With PET-OMat-S (machine-learned potential), we obtain for Gd₃AlB (Pm3̄m) a volume of 26 Å3/atom.

As measured, ZrN (Fm-3m) has a shear modulus of 160 GPa, a Young's modulus of 500 GPa (cubic), a C11 of 471 GPa (rock salt) and a C12 of 88 GPa (295 K, neutron scattering). Calculations on rock-salt zirconium mononitride (Fm3̄m) with GGA-PBE yield a DOS within ~0.2 eV of EF of 0.326 states/eV per atom, a Fermi velocity averaged over the Fermi surface of 10.35 10⁵ m/s, an isotropic shear modulus μ (Hill approximation) of 148.3 GPa, an E_Hill of 371.5 GPa, an elastic stiffness coefficient c11 of 527.7 GPa and an elastic stiffness coefficient c12 of 111.5 GPa.

With r²SCAN, we obtain for a sheet of HfSeTe a calculated direct band gap of 1.024 eV.

Calculations on Y₄Sc₃InN₈ (P2/m) (+1% strain applied along the [001] axis) with GGA-PBEsol yield an orientationally averaged effective hole mass (harmonic average) of 0.428 m₀, an E_strain of 1.251 meV atom⁻¹ and an axial stress under uniaxial loading (tensile positive) of 3.262 GPa.

With GGA-PBE, we obtain for TiTaMo2 (Fm-3m) a compression modulus of 200 GPa.

Calculations on Ru₂Rh (C2/c) (-2.4% strain applied along the [001] axis) with rVV10 yield a calculated bandgap of 0.0 eV.

With GGA-PBE, we obtain for monoclinic InGaO₃ (C2/m) (under 5 GPa pressure) (remark: doubtful) an orientationally averaged effective hole mass (harmonic average) of 1.880 m₀.

With LDA, we obtain for cupric sulfide (P4₂/mmc) (-0.5% strain applied along the [110] axis) a DOS within ~0.2 eV of EF of 0.359 states/eV per atom, a Fermi velocity averaged over the Fermi surface of 6.702 10⁵ m/s, an E_strain of -0.036 meV atom⁻¹ and an axial stress under uniaxial loading (tensile positive) of 0.138 GPa.

As measured, PtGe2 (Pnnm) has a = 5.779, b = 6.197, c = 2.914 Å (diffraction, on the paper's own axes). With GGA-PBE, we obtain for platinum digermanide (Pnnm) a unit-cell edge length a of 5.830 Å, a lattice constant b of 6.267 Å, a unit cell dimension c of 2.991 Å, a calculated density of 10.34 g cm⁻³, a mean nearest-neighbour distance of 2.533 Å and a minimum nearest-neighbour distance for Pt of 2.533 Å.

With PET-OMat-S (machine-learned potential), we obtain for In₂HfWO₇ (Cm) a compression modulus of 104 GPa.

With GGA-PBE, we obtain for SnSi7C8 (Pm) a calculated direct band gap of 1.576 eV.

Calculations on NbReS₂Se₂ (R3m) with revTPSS yield a calculated bandgap of 0.0 eV.

In the lab, Y2O3 (Ia-3) shows a band gap of 5.6 eV (approximate). With HSE06@PBE, we obtain for A-type Y2O3 (P-3m1) a calculated direct band gap of 6.078 eV.

As measured, SrS (Fm-3m) has a band gap of 4.1 eV. With GGA-PBE, we obtain for rock-salt strontium sulphide a calculated bandgap of 2.5 eV.

Calculations on Co₄GeSi₃ (R3) (shear strain of +2.4% between the [0001] and [112̄0] directions) with WC yield a calculated bandgap of 0.0 eV.

Calculations on InGa₂N₃ (P3m1) with HSE yield a calculated direct band gap of 1.420 eV.

Experimentally, MoCo3 (P63/mmc) has a formation enthalpy of -21.2 kJ/mol (298 K, solid-electrolyte emf data). With PET-OMat-S (machine-learned potential), we obtain for MoCo₃ (P6̄m2) a ΔEf of 0.2 eV atom⁻¹.

With GGA-PBEsol, we obtain for Ta2O5 (Pmm2) (-2.4% uniaxial strain along [010]) an effective mass of electrons of 0.59 m₀.

Calculations on Sr₃AsCl₃ (Pm3̄m) (in the unit cell of Sr₃PCl₃) with GGA-PBEsol yield a low-frequency dielectric constant of 10.

Calculations on CdHgZn₂S₄ (P3m1) with PW91 yield an effective mass of electrons of 0.10 m₀.

Calculations on Co₄InP (P6̄m2) with GGA-PBE yield a ΔEf of 0.2 eV atom⁻¹.

Calculations on Ga4SnO8 (C2/m) with MACE-MPA-0 (machine-learned potential) yield a compression modulus of 137 GPa.

With PBE+D3(BJ), we obtain for Hf₃ZrSe₈ (C2/m) (under biaxial strain of -0.8% in the (100) plane) a unit-cell edge length a of 25.17 Å, a lattice constant b of 3.694 Å, a unit cell dimension c of 6.385 Å, a calculated density of 7.277 g cm⁻³, a mean nearest-neighbour distance of 2.661 Å and a min. Se–1NN distance of 2.658 Å.

With PBE+D3(BJ), we obtain for Li₂Al₂SiGe₃O₁₂ (P1) (under uniaxial strain of +1.6% in the [100] direction, other dimensions fixed) a calculated bandgap of 3.5 eV.

In the lab, InP (F-43m) shows a band gap of 1.3 eV (300 K). Calculations on zinc-blende indium(III) phosphide (F4̄3m) with HSE06@PBE yield a calculated bandgap of 1.1 eV.

Calculations on Ga₃As₂Sb (Imm2) (under biaxial strain of -0.75% in the (001) plane) with GGA-PBEsol yield a volume of 24 Å3/atom.

In the lab, ZnS (R3m) shows a volume of 19.85 Å³/atom (15-layer polytype, diffraction). Calculations on 15R-ZnS (R3m) with GGA-PBEsol yield a volume of 19 Å3/atom.

Calculations on MnFeGe₂ (P2₁) (+0.8% strain applied along the [100] axis) with r²SCAN yield a DOS within ~0.2 eV of EF of 0.509 states/eV per atom, a spin polarization ratio near the Fermi energy of -5.93 % and a largest atomic spin magnetic moment of 2.727 Bohr magnetons.

Calculations on Ta₃Nb₂C₅ (R3̄m) (under biaxial strain of +0.5% in the (0001) plane) with PET-MAD-S 1.6 (machine-learned potential) yield an E_strain of 0.567 meV atom⁻¹ and a mean in-plane normal stress in the tension-positive convention of 1.646 GPa.

Calculations on CsTiBr₃ (P6₃/mmc) (under biaxial strain of +2% in the (0001) plane) with PW91 (remark: doubtful: the k-mesh, or the interpolation on it, may be too coarse) yield a largest atomic spin magnetic moment of 1.242 Bohr magnetons.

Experiment gives Ru (P63/mmc) a longitudinal speed of sound of 6.75 km/s (single crystal). Experiment gives Ru (hcp, P63/mmc) a Poisson's ratio of 0.25 and a transverse speed of sound of 3740 m/s. Experiment gives Ru (hexagonal, P63/mmc) a Debye temperature of 600 K. With GGA-PBEsol, we obtain for fcc ruthenium metal an elastic stiffness coefficient c44 of 276.0 GPa, a νH of 0.248, a polycrystalline longitudinal sound velocity of 7.019 km/s, a transverse acoustic velocity vT in polycrystalline form of 4.063 km/s and a θD^el of 565.8 K.

Calculations on NiZn (P4/mmm) (in the unit cell of PdZn) with PET-OMat-S (machine-learned potential) yield a compression modulus of 46 GPa.